Simulation summary

| compound | space group | system | observed | method | remark | result |
|---|---|---|---|---|---|---|
| SnZnTi2 | Pmmm, #47 | - | - | DFT-PBEsol | - | D(E) averaged from about 0.2 eV below to about 0.2 eV above EF 0.764 states/eV per atom |
| WP2 | Cmc21, #36 | - | - | PET-OMAD-S (machine-learned potential) | - | E_form -0.46 eV per atom |
| BaSrNb2O6 | Cmmm | neutral O vacancy (site 2 of 2), 30-atom cell, from the pure elements | - | MACE-MPA-0 (machine-learned potential) | - | ΔEf 5.65 eV |
| cubic Laves phase LaMg2 | - | - | - | revTPSS | - | D(E) averaged from about 0.4 eV below to about 0.4 eV above EF 1.030 states/eV per atom |
| ordered ZnTe0.5Se0.5 | P-4m2, #115 | substitutional As impurity at the Se site (AsSe), on 1 of 8 sublattice sites | - | DFT-PBEsol | doubtful | substitution energy E_sub 1.63 eV |
| BeGeAs2 | R3m | - | - | DFT-r2SCAN | - | D(E) averaged from about 0.4 eV below to about 0.4 eV above EF 0.047 states/eV per atom |
| wurtzite AlP | P63mc, #186 | (10-10) face, 13.4-Å-thick slab | bulk AlP (zincblende, F-43m): smallest direct gap = 3.63 eV (4 K, optical) | PBE0@PBE | - | calculated minimum direct band gap 3.356 eV |
| Zn5MgO6 | P3m1, #156 | - | - | DFT-PBE | - | unit cell dimension a 3.287 Å; c 15.80 Å |
| zinc-blende InP | F-43m | (110) surface, 8.4 Å film | surface energy = 0.86 J/m² (single crystal, (110) face, indentation bend fracture) | DFT-r2SCAN | - | surface energy 0.71 J m-2 |
| In2GaAl2P5 | Cm | neutral In vacancy (site 2 of 2), 30-atom cell | - | PBEsol+D3 | doubtful | total spin moment per cell 0.907 Bohr magnetons |
| eta-Hf3N2 | R-3m, #166 | (11-20) face, 9.7-Å-thick slab | - | DFT-PBE | - | surface energy 2.40 J m-2 |
| ordered Hf0.5Zr0.5N | P-6m2, #187 | (11-20) face, 4.8-Å-thick slab | - | DFT-PBE | - | surface energy 2.43 J m-2 |
| zincblende CuCl | - | (110) face, 9.4-Å-thick slab | bulk CuCl (F-43m): band gap = 3.4 eV (0 K) | GLLB-SC | - | calculated Eg 2.85 eV |
| Li8S3O | Pm-3m | - | - | DFT-r2SCAN | - | largest normal-mode wavenumber at the simulation cell's Brillouin-zone center 583.1 cm-1 |
| SnZrS4 | Imma, #74 | (110) face, 5.1-Å-thick slab | - | DFT-PBE | - | E_vac − E_CBM 4.97 eV |
| SnTiBa2O6 | P4mm, #99 | substitutional F impurity at the O site (FO) (next to 2 Sn), 8.33% F substitution | - | DFT-PBEsol | - | calculated maximum bandgap in the neighbourhood of the Fermi energy 2.067 eV; calculated HOMO-LUMO gap 0.000 eV |
| β-RuP4 | P-1, #2 | (001) face, 18.6-Å-thick slab | - | DFT (LDA) | - | E_vac − E_CBM 4.95 eV |
| alpha-cristobalite SiO2 | - | (001) face, 5.2-Å-thick slab | bulk SiO2 (P42/mnm): optical gap = 8.75 eV (single crystal, 290 K, optical absorption threshold) | HSEsol | - | calculated minimum direct band gap 5.173 eV |
| Te2GeO6 | P21/c, #14 | (010) face, 10.3-Å-thick slab | - | DFT-PBEsol | - | calculated Eg 2.53 eV |
| LiTiO2 | P4/mmm | - | - | DFT-PBE | - | D(E) averaged from about 0.4 eV below to about 0.4 eV above EF 0.302 states/eV per atom |
| FePtNi2 | Pmmm | - | - | EAM (force field) | - | atomic volume 11.5 A^3/atom |
| Mn2Fe3 | C2/m | (100) surface, 10.4 Å film | - | DFT (LDA) | doubtful | nearest-neighbor distance averaged over all atoms 2.301 Å; distance between the top and bottom atomic planes of the slab 9.365 Å; shortest nearest-neighbor distance 2.245 Å |
| In3AlSb3N | R3m, #160 | - | - | DFT-PBEsol | - | In4Sb3N–Al4Sb3N mixing energy (P-43m endmembers as reference) -18.61 meV per atom |
| Li7Mg | P-6m2 | Zn substituting for Mg, 1 in 6 | - | PET-MAD-S 1.6 (machine-learned potential) | - | substitution energy E_sub -0.19 eV |
| Ga3ScO6 | R3, #146 | - | - | DFT (LDA) | doubtful: it includes the strain energy of another functional's geometry | Sc2O3–Ga2O3 mixing energy (R-3 endmembers as reference) 32.24 meV per atom |
| VTa2 | I4/mmm, #139 | neutral vanadium vacancy defect (Va(V)), tantalum-rich, 27 atoms/cell | - | PET-MAD-S 1.6 (machine-learned potential) | - | ΔEf 2.50 eV |
| Ni6PtFe | P4/mmm, #123 | - | - | EAM (force field) | - | GH 70.98 GPa; polycrystalline Young's modulus (Hill) 188.9 GPa; C11 241.7 GPa; C12 158.3 GPa; C13 163.8 GPa; C33 218.4 GPa |
| WCu2P2Cl2 | - | 2D sheet | - | PW91 | doubtful | E_vac − E_VBM 4.60 eV |
| SnSi5Ge6 | P3m1, #156 | substitutional In impurity at the Sn site (InSn), on 1 of 4 sublattice sites | - | DFT-PBEsol | doubtful: the moment doesn't fit the electron count, so bands are partly filled on this k-mesh | total spin moment per cell 0.553 Bohr magnetons; maximum atom-resolved spin moment 0.040 Bohr magnetons |
| NiCo2Si6 | P-3m1, #164 | - | - | DFT-PBE | - | unit cell dimension a 3.805 Å; c 9.279 Å |
| SnSSe | P2/m, #10 | 2D sheet, 2-layer | - | optB88-vdW | - | E_vac − E_VBM 6.33 eV |
| Ni2PdHfGe2 | P4mm, #99 | neutral Ni antisite on the Hf site (NiHf), relative to the pure elements, supercell of 24 atoms | - | DFT-PBEsol | - | ΔEf 1.28 eV |